Task: estimate the r2SCAN result for SbTe in No. 194 (relaxed from the NiAs structure type).
Answer: calculated E_gap 0.00 eV

In the lab, unstrained BiIS (Pnma) shows a band gap of 1.59 eV.
Q: What does HSE06@PBE give for demicheleite-(I) (BiIS) (uniaxial strain ∥ [100]: -1.5%)?
A: The calculated E_gap is 2.49 eV.

Q: What does r2SCAN give for AlBN₂ in No. 187 (at p = 6 GPa)?
A: The calculated E_gap is 2.46 eV.

Q: What does HSE06@PBE give for AlGaInP₃ in No. 44?
A: The calculated E_gap is 2.25 eV.

As measured, Ga0.25Al0.75N (alloy, wurtzite, P63mc) has a band gap of 5.25 eV (film, 300 K, deep-UV photoluminescence).
Q: What does HSE06@PBE give for ordered Ga₀.₂₅Al₀.₇₅N in No. 215 ((001) in-plane biaxial strain of +2%, no out-of-plane cell relaxation)?
A: The calculated E_gap is 4.22 eV.

Q: What does HSE06 give for ReS₂Se₂Sn in No. 156?
A: The calculated E_gap is 0.00 eV.

Q: What does optB88-vdW give for As₂PTlZn₃ in No. 187 (-0.5% isotropic strain within the (0001) plane)?
A: The calculated E_gap is 0.00 eV.

Q: What does PBEsol give for Ta2WMo2 in Fmmm (-1.5% biaxial strain in the (001) plane)?
A: The calculated E_gap is 0.00 eV.

Q: What does r2SCAN give for Ge₃Pb in No. 8 (constrained to the SnGe₃ lattice)?
A: The calculated E_gap is 0.00 eV.

Q: What does LDA+SOC give for HfS₄Sn in No. 164?
A: The calculated E_gap is 0.71 eV.

Task: estimate the PBE+D3(BJ) result for Al2PBr in R3m.
Answer: calculated E_gap 0.66 eV

Q: What does PBE give for ordered Hf₀.₅Zr₀.₅O₂ in No. 7?
A: The calculated E_gap is 3.86 eV.

Q: What does HSE06@PBE give for Zn2GaIn3O8 in R-3m (-2.4% biaxial strain in the (0001) plane)?
A: The calculated E_gap is 3.10 eV.

Task: estimate the HSE06@PBE result for ordered AlSb₀.₂₅As₀.₇₅ in No. 215 (+1.5% isotropic strain within the (001) plane).
Answer: calculated E_gap 1.23 eV

Q: What does PBE0 give for ordered Ba₁.₅Sr₁.₅GeS in No. 115?
A: The calculated E_gap is 0.57 eV.

Q: What does GW (G0W0 from PBE) give for BiNaO₂ in No. 99?
A: The calculated E_gap is 1.96 eV.

Task: estimate the PBEsol result for GaCrP in P-62m (+1.6% uniaxial strain along [1-100], other dimensions held).
Answer: calculated E_gap 0.00 eV

Q: What does PBEsol give for AlInO₃ in No. 160?
A: The calculated E_gap is 2.15 eV.

Q: What does PBE give for CsF₃Mo in No. 221?
A: The calculated E_gap is 0.00 eV.

Task: estimate the PBEsol0 result for ordered PbZr₀.₅Ti₀.₅O₃ in No. 123 (constrained to the Ba₂ZrTiO₆ lattice).
Answer: calculated E_gap 3.57 eV

Q: What does PBEsol give for ZrCoH2 in Cmmm?
A: The calculated E_gap is 0.00 eV.

As measured, unstrained SnS2 (2H, P-3m1) has a band gap of 2.2 eV (indirect).
Q: What does HSE06@PBE give for SnS2 in I-42d (-3% biaxial strain in the (100) plane)?
A: The calculated E_gap is 2.52 eV.

Task: estimate the rVV10 result for BiClF₂La₂ in No. 99.
Answer: calculated E_gap 0.18 eV

Task: estimate the PW91 result for a 2D form of BiS₆Sb₃.
Answer: calculated E_gap 0.73 eV

In experiments on unstrained BP (F-43m), the band gap is 2.0 eV (300 K).
Task: estimate the RPBE result for wurtzite BP ((0001) in-plane biaxial strain of +1%, no out-of-plane cell relaxation).
Answer: calculated E_gap 1.19 eV

Experiment gives LiNbO3 (R3c) an optical gap of 3.8 eV (single crystal, onset of fundamental absorption, approximate).
Q: What does HSE06@PBE give for LiNbO₃ in No. 12?
A: The calculated E_gap is 5.61 eV.

Experiment gives SiO2 (phase not stated) a band gap of 8.6 eV.
Q: What does GW (G0W0 from PBE) give for SiO2 in P6222?
A: The calculated E_gap is 8.65 eV.

Q: What does rev-vdW-DF2 give for a sheet of Sn4S3Se?
A: The calculated E_gap is 0.97 eV.

Task: estimate the AM05 result for BiSe₄V in No. 187 (+0.5% isotropic strain within the (0001) plane).
Answer: calculated E_gap 0.00 eV

Q: What does vdW-DF-cx give for N₂SiZn in No. 156 (+0.75% isotropic strain within the (0001) plane)?
A: The calculated E_gap is 0.67 eV.

Q: What does LDA give for Pb₃Si₅ in No. 156?
A: The calculated E_gap is 0.00 eV.

As measured, BaO3Ti (P4mm) has a band gap of 3.2 eV (undoped).
Task: estimate the r2SCAN result for orthorhombic perovskite BaO₃Ti (+2% isotropic strain within the (100) plane).
Answer: calculated E_gap 2.89 eV